monoclinic Pb3Si3N8 (C2, monoclinic) / PET-OMAD-S (machine-learned potential) / bulk modulus 145 GPa
tetragonal Fe2AsI (P4mm, tetragonal) / rev-vdW-DF2 / bulk modulus 44 GPa
cubic TlAg (Pm-3m, cubic) / r2SCAN+D3(BJ) / bulk modulus 56 GPa
hexagonal TiSiC2 (P63mc, hexagonal) / SevenNet-0 (machine-learned potential) / bulk modulus 192 GPa
rhombohedral Hf4Ti3N7 (R-3m, rhombohedral) / SevenNet-0 (machine-learned potential) / bulk modulus 278 GPa
diamond cubic Si / Tersoff (force field) / bulk modulus 98 GPa; vs experiment: bulk modulus = 99 GPa (experimental reference value)
monoclinic SnGeSi4O12 (C2, monoclinic) / rigid-ion Morse (force field) / bulk modulus 26 GPa
trigonal Cd3SSeTe (P3m1, trigonal) / PET-OMat-S (machine-learned potential) / bulk modulus 43 GPa
MgCd2Zn2Te5 (R3m) / PET-OMat-S+D3(BJ) (machine-learned potential) / bulk modulus 42 GPa
Mn2Fe3 (C2/m) / MEAM (force field) / bulk modulus 150 GPa; vs experiment: Mn2Fe3 (alloy, Fm-3m): bulk modulus = 123 GPa (293 K, ultrasonic pulse-echo overlap)
orthorhombic Ta3W2C5 (Immm, orthorhombic) / PBE / bulk modulus 340 GPa
orthorhombic RuCoNi2PtAl5 (Amm2, orthorhombic) / PET-OMat-S (machine-learned potential) / bulk modulus 172 GPa